First-principles data

Within PET-OMAD-S (machine-learned potential), monoclinic ordered Ag₅Te₂Se₀.₅S₀.₅ [C2] (at 1.5 GPa) is found to have a volume of 23.5 Å³/atom.
tetragonal Sn₈GePb₇ [P4̄] (-0.8% biaxial strain in the (110) plane) was studied in PBEsol, where its volume equals 36.5 Å³/atom.
W [Fd-3m] (+0.75% biaxial strain in the (001) plane) was studied in PET-OMat-S (machine-learned potential), where its volume equals 16.9 Å³/atom. When unstrained W (Im-3m) is measured, the volume is 15.85 Å³/atom (298 K, diffraction).
Within EAM (force field), monoclinic Ag₃Pd₅ [C2/m] (C2/m order with 54% unlike pairs) is found to have a volume of 15.5 Å³/atom.
Within PBEsol, tetragonal ordered CdSe₀.₅Te₀.₅ [P4̄m2] is found to have a volume of 31.1 Å³/atom.
Within PBEsol, GeSi12C [R3m] is found to have a volume of 18.8 Å³/atom.
Within PET-OMAD-S (machine-learned potential), orthorhombic MgCdZnSe₃ [Imm2] is found to have a volume of 25.5 Å³/atom.
triclinic C₁₇H₂₂O₅S [P1] was studied in rVV10, where its volume equals 8.8 Å³/atom. Experiment gives C17H22O5S (P1) a volume of 9.11 Å³/atom (100 K, diffraction).
Within rVV10, Sn3Si3C4Ge2 [P3m1] (at 3 GPa) is found to have a volume of 16.9 Å³/atom.
Within PET-OMat-S (machine-learned potential), Li2MgSi [F-43m] is found to have a volume of 16.1 Å³/atom.
rhombohedral Sc₅AgSeS₇ [R3m] was studied in PBEsol, where its volume equals 21.7 Å³/atom.
monoclinic C₂H₄O₂SSe [Pc] was studied in SevenNet-0+D3(BJ) (machine-learned potential), where its volume equals 12.0 Å³/atom. As measured, it has a volume of 11.87 Å³/atom (173 K, diffraction).
Within HSE06, monoclinic RaSrSTe [Cm] is found to have a volume of 36.9 Å³/atom.
B2 FeSi was studied in HSE06, where its volume equals 10.0 Å³/atom.
Within OFR2, tetragonal Co₂PtPdSi₂ [P4̄m2] is found to have a volume of 13.5 Å³/atom.
Within PBEsol, tetragonal Ta₄NbC₄ [I4/m] is found to have a volume of 12.0 Å³/atom.
tetragonal ordered InSb₀.₂As₀.₈ [I4/mmm] (at 0.5 GPa) was studied in r²SCAN, where its volume equals 23.9 Å³/atom.
Within r2SCAN+D4, monoclinic C₂H₅Cl [P2₁/c] (at 2 GPa) is found to have a volume of 8.9 Å³/atom. Experiment gives C2H5Cl (P21/c) at ambient pressure a volume of 11.05 Å³/atom (120 K, diffraction).
monoclinic BaHfAsPO₈ [Cm] (+0.8% biaxial strain in the (100) plane) was studied in PBEsol, where its volume equals 15.4 Å³/atom.
Within PBEsol, rhombohedral KPrS₂ [R3̄m] is found to have a volume of 26.7 Å³/atom. In the lab, it shows a volume of 27.77 Å³/atom (302 K, diffraction).
Within HSE12s, tetragonal CrRh₂ [I4/mmm] is found to have a volume of 12.7 Å³/atom.
Within r²SCAN, orthorhombic Zr₃Pd₂Cu [Cmmm] is found to have a volume of 18.1 Å³/atom.
tetragonal Y₂CoNi₄Si₃ [P4̄m2] (+2% uniaxial strain along [100]) was studied in SOGGA, where its volume equals 14.4 Å³/atom.
Within r²SCAN, trigonal ordered Sn₀.₅Ge₀.₄₃₇₅Si₀.₀₆₂₅ [P3m1] (+1% biaxial strain in the (11-20) plane) is found to have a volume of 29.1 Å³/atom.